CdN₄Zr₃ (No. 139) by DFT (PBEsol) → lowest optical phonon at the zone centre (negative if imaginary) 120.0 cm⁻¹
alpha-AlNaO₂ by r2SCAN+D4 → volume 9 Å³ per atom
BN₂Sc (No. 160) by TM (remark: doubtful) → electron effective mass 1.59 electron masses
AlGaHf (No. 74) by r2SCAN+SOC → density of states within about 0.2 eV of the Fermi level 0.259 states/eV per atom
In₂SSe₅Y₂ (No. 8) by rVV10 → volume 29 Å³ per atom
AlSb, +2% strain along the [110] axis, no transverse cell relaxation by DFT (PBEsol) → energy relative to the unstrained cell 3.433 meV/atom, uniaxial stress, positive in tension 1.871 GPa
Ba₂Ga₂SrZn₂ (No. 166) by hybrid DFT (HSE06) (remark: doubtful: it includes the strain energy of another functional's geometry) → formation energy -0.3 eV per atom
ordered Hf₀.₅Zr₁.₅Zn (No. 99) by hybrid DFT (HSE06) → density of states within about 0.2 eV of the Fermi level 0.618 states/eV per atom
β-Sn, under biaxial strain of +2.4% in the (100) plane by DFT (PBEsol) → electron-phonon coupling constant λ 0.924, electrons' mean free path at 300 K 7.943 nm; vs observed: unstrained Sn (I41/amd): electron–phonon coupling constant 0.69 (by McMillan's formula, from measured Tc with mu*=0.1 and mean phonon frequency 110 K)
Al₂Co₅In (No. 139) by MACE-MPA-0 (machine-learned potential) → volume 12 Å³ per atom
Ga₂Na₂O₂SSe (No. 6), under biaxial strain of -1% in the (001) plane by MACE-MPA-0 (machine-learned potential) → volume 20 Å³ per atom
AlCoMn₂ (No. 216), under biaxial strain of -1.5% in the (110) plane by PET-OMat-S+D3(BJ) (machine-learned potential) (remark: without LO-TO splitting) → highest zone-center phonon 402 cm⁻¹
AuPSr (No. 187) by DFT (r2SCAN) → elastic constant C13 32.65 GPa, elastic constant C33 103.6 GPa, elastic constant C44 31.61 GPa, Poisson's ratio (Hill average) 0.268, longitudinal speed of sound in a polycrystal 4.067 km/s, transverse speed of sound in a polycrystal 2.291 km/s
Sc6AlGaSi4 (C2/m) by DFT (r2SCAN) → volume 19 Å³ per atom
ordered V₃Ge₀.₅Si₀.₅ (No. 200) by hybrid DFT (HSE06) → computed band gap 0.0 eV
Al₂Cu₃La (No. 191) by DFT (LDA) → volume 16 Å³ per atom
CaN₂Ti (No. 59) by DFT (LDA) → volume 13 Å³ per atom; vs observed: volume 13.41 Å³/atom (293 K, diffraction)
Mn₃Ni₆PdPt₂ (No. 12) by SOGGA → density of states within about 0.4 eV of the Fermi level 1.071 states/eV per atom, spin polarisation near the Fermi level 17.72 %, largest spin moment on one atom 3.291 μB
Ce₃InN (No. 221) by DFT (r2SCAN) → density of states within about 0.2 eV of the Fermi level 1.058 states/eV per atom, spin polarisation near the Fermi level 56.68 %, largest spin moment on one atom 0.854 μB
Sc4IrPd3 (P4/mmm) by r2SCAN+SOC → computed band gap 0.0 eV
CHfInTa (No. 164) by DFT (r2SCAN) → density of states within about 0.2 eV of the Fermi level 0.258 states/eV per atom
Ba₃O₇Ti₂ (No. 139) by MGGAC → electron effective mass 0.70 electron masses
ordered Sn₀.₇₅Si₀.₂₅O₂ (No. 71) by rigid-ion Morse (force field) (remark: without LO-TO splitting) → highest zone-center phonon 932 cm⁻¹
Hg₃S₂Se (No. 44) by vdW-DF3-opt1 → formation energy -0.2 eV per atom